Calculated properties

1. PdTe2 [No. 205]: HSEsol (remark: doubtful: the step to a band edge, which was taken from another method's bands, may not hold here) theoretical band gap 0.00 eV [experimental value: PdTe2 (C6, P-3m1): band gap 0 eV (a metal, no gap)]
2. Ni3Al4 [C2/m], (001) surface, 13.6 Å film: vdW-DF-cx theoretical band gap 0.00 eV
3. ordered AgI0.5Br0.5 (100) surface [No. 129], t_film = 8.6 Å: DFT (PBE) theoretical band gap 1.45 eV
4. orthorhombic GeS [Pnma], sheet, 3 layers: vdW-DF-cx theoretical band gap 1.34 eV [experimental value: GeS (Pnma): band gap 1.6 eV (nanostructure, 60 layers, absorption edge)]